Calculated properties

Crystal	Space group	Case	experiment	Functional	Remark	Result
Ba4Au2AsP	P2/m	S substituting for P, 1 in 4	-	r2SCAN meta-GGA	-	calculated widest gap near the Fermi level 0.772 eV; calculated gap between filled and empty levels 0.000 eV
ordered In0.25Ga0.75P0.5Sb0.5	P-4m2	In_{Ga}⁰ (next to 4 Sb), 32-site supercell	-	MN12-SX	-	calculated widest gap near the Fermi level 0.576 eV; calculated gap between filled and empty levels 0.576 eV
CsScHgF6	P312	-	-	DD-r²SCANH	-	calculated widest gap near the Fermi level 8.901 eV; calculated gap between filled and empty levels 8.901 eV
ZnTe	F-43m	Co substituting for Zn, 1 in 27	undoped ZnTe (F-43m): band gap 2.26 eV (298 K)	HSE06 hybrid DFT	doubtful: the step to a band edge, which was taken from another method's bands, may not hold here	calculated widest gap near the Fermi level 2.028 eV; calculated gap between filled and empty levels 2.028 eV
BeCu2SnTe4	I-4	Ag_{Cu} (site 1 of 2), 1-in-8 replacement	-	HSE06 hybrid DFT	doubtful	calculated widest gap near the Fermi level 0.901 eV
BaCrS2	P4/nmm	-	-	HSE06 hybrid DFT	-	calculated widest gap near the Fermi level 1.818 eV; calculated gap between filled and empty levels 1.818 eV; largest spin moment on one atom 3.475 μB
MgLaCuP2	P3m1	Sb_{Mg}, 1-in-6 replacement	-	HSE06 hybrid DFT	-	calculated widest gap near the Fermi level 0.378 eV; calculated gap between filled and empty levels 0.000 eV
HfTiSnS6	R3	Bi_{Hf}, 1-in-4 replacement	-	r²SCAN+D3(BJ)	-	calculated widest gap near the Fermi level 0.569 eV; calculated gap between filled and empty levels 0.000 eV
In16MgSe15	P3m1	-	-	r²SCAN+SOC	-	calculated widest gap near the Fermi level 0.434 eV; calculated gap between filled and empty levels 0.000 eV
Hf2TiGeO8	Pmmm	In_{Ti}, 1-in-4 replacement	-	DFT (PBEsol)	-	calculated widest gap near the Fermi level 1.692 eV; calculated gap between filled and empty levels 0.000 eV
ScIn2N3	Immm	Sc_{In}⁰, 30-site supercell	-	DFT (PBEsol)	-	calculated widest gap near the Fermi level 1.146 eV; calculated gap between filled and empty levels 1.146 eV
YVO4	I41/amd	-	optical gap 3.7 eV (powder, 295 K, inflection point of the photoluminescence excitation edge)	AM05+U+SOC	-	calculated widest gap near the Fermi level 3.196 eV; calculated gap between filled and empty levels 3.196 eV
Sn3Ge2S5Se5	P1	-	-	SCAN+rVV10	-	calculated widest gap near the Fermi level 0.498 eV; calculated gap between filled and empty levels 0.498 eV
Sb2SeTe2	-	V_{Sb}⁰ (next to 2 Se and 4 Te) in a sheet, 20-site supercell	-	LAK	-	calculated widest gap near the Fermi level 0.351 eV; calculated gap between filled and empty levels 0.000 eV
ScSbO4	I41md	Sc_{Sb}⁰, 24-site supercell	-	HSE06 hybrid DFT	-	calculated widest gap near the Fermi level 2.184 eV; calculated gap between filled and empty levels 1.262 eV; net spin moment of the cell 2 μB; largest spin moment on one atom 0.675 μB
Cd4HgZnSe6	P3m1	Cu substituting for Cd (site 3 of 4), 1 in 16	-	HSE06 hybrid DFT	doubtful: a missing or small moment may come from starting with too little spin, or none	calculated widest gap near the Fermi level 0.934 eV; calculated gap between filled and empty levels 0.000 eV; net spin moment of the cell 0.000 μB; largest spin moment on one atom 0.000 μB